{"formula": "HfGeO4", "sg": "C2/m", "xc": "TM", "calculated E_gap [eV]": 3.75}
{"formula": "SrMgPdSnGe", "sg": "No. 20", "xc": "rev-vdW-DF2", "calculated E_gap [eV]": 0.00}
{"formula": "SbSeCl", "sg": "No. 12", "xc": "HISS+SOC", "calculated E_gap [eV]": 1.69}
{"formula": "V3Ag2", "sg": "No. 139", "xc": "hybrid DFT (HSE06)", "calculated E_gap [eV]": 0.00}
{"formula": "Ir3Zn", "sg": "No. 123", "xc": "MN12-SX", "calculated E_gap [eV]": 0.00}
{"formula": "Sc2AlN3", "sg": "No. 12", "xc": "DD-r2SCANH", "calculated E_gap [eV]": 1.51}
{"formula": "CaAu2P4", "sg": "No. 139", "xc": "hybrid DFT (HSE06)", "calculated E_gap [eV]": 0.00}
{"formula": "Sc3Co2Pd", "sg": "No. 123", "xc": "rVV10", "calculated E_gap [eV]": 0.00}
{"formula": "orthorhombic NiSi", "sg": "No. 62", "case": "+2% uniaxial deformation along [100], cell otherwise fixed", "expt.": "unstrained NiSi (Pnma): band gap = 0 eV (a metal, no gap)", "xc": "hybrid DFT (HSE06)", "calculated E_gap [eV]": 0.00}
{"formula": "Au4AgSn3", "sg": "No. 25", "case": "+2% axial strain in the [001] direction", "xc": "DFT (r2SCAN)", "calculated E_gap [eV]": 0.00}
{"formula": "Na3TaSe2S2", "sg": "No. 42", "xc": "hybrid DFT (HSE06)", "calculated E_gap [eV]": 3.32}
{"formula": "Li2InRhO4", "sg": "No. 10", "xc": "r2SCAN+D3(BJ)-ATM", "calculated E_gap [eV]": 1.69}